We ran HSEsol on ScGa2AlO6 in R3, No. 146 (-3% biaxial strain parallel to (0001)) and found that its calculated smallest direct gap is 5.810 eV. We ran HSE06 hybrid DFT on ordered Na0.5Li0.5LaTi2O6 in P1, No. 1 and found that its calculated smallest direct gap is 3.818 eV. We ran r2SCAN meta-GGA on orthorhombic BaF2 in Pnma, No. 62 and found that its calculated smallest direct gap is 7.749 eV. Measurements on BaF2 (fluorite, Fm-3m) find a smallest direct gap of 11.0 eV (single crystal, Γ15-Γ1 interband transition, above exciton peak, reflection spectra). When cubic MgPb2TeO6 is calculated with LAK, the calculated smallest direct gap is 3.214 eV. We ran TPSS on Cs2NaLaCl6 in P4/mmm, No. 123 (under an applied pressure of 8 GPa) and found that its calculated smallest direct gap is 4.049 eV. When a sheet of ZrSe2 is calculated with DFT (PBEsol), the calculated smallest direct gap is 1.057 eV. We ran DFT (PBE) on Pb3Ti2SnO9 in P4mm, No. 99 (+2% biaxial strain parallel to (100)) and found that its calculated smallest direct gap is 2.159 eV. We ran HSE06@PBE on AlBN2 in Cm, No. 8 ((001) biaxial strain, ε∥ = +1%, ε⊥ = 0) and found that its calculated smallest direct gap is 4.041 eV. We ran HSE06@PBE on Na2SrGeS4 in I-42m (-1.5% uniaxial strain along [001]) and found that its calculated smallest direct gap is 3.667 eV. When unstrained Na2SrGeS4 (R3c) is measured, the optical gap is 3.8 eV (at an unstated temperature, from the absorption edge). When SrSnCO in P3m1, No. 156 is calculated with HSE06 hybrid DFT, the calculated smallest direct gap is 1.372 eV. When ordered Cd0.5Zn0.5S0.5Se0.5 in R3m, No. 160 (+1% biaxial strain parallel to (0001)) is calculated with HSE06@PBE, the calculated smallest direct gap is 1.547 eV. As measured, Cd0.5Zn0.5S0.5Se0.5 (wurtzite, P63mc) has a band gap of 2.45 eV (film, 300 K, optical transmission). We ran PBE+D3(BJ) on ordered AlP0.25As0.5Sb0.25 in R3m, No. 160 (uniaxial strain ε = -0.5% along [0001]) and found that its calculated smallest direct gap is 0.759 eV. We ran DFT (PBEsol) on Bi2InGaO6 in P-6m2 (at 1.5 GPa) and found that its calculated smallest direct gap is 1.913 eV. When PbTiO3 in Amm2 (on the lattice of PbZrO3) is calculated with DFT-LDA, the calculated smallest direct gap is 2.805 eV. When LiNaO in I4/mmm is calculated with HSE06 hybrid DFT, the calculated smallest direct gap is 1.458 eV. We ran PBE+D3(BJ) on alpha-PtO2 in P-3m1, No. 164 (+3.6% biaxial strain parallel to (0001)) and found that its calculated smallest direct gap is 1.701 eV.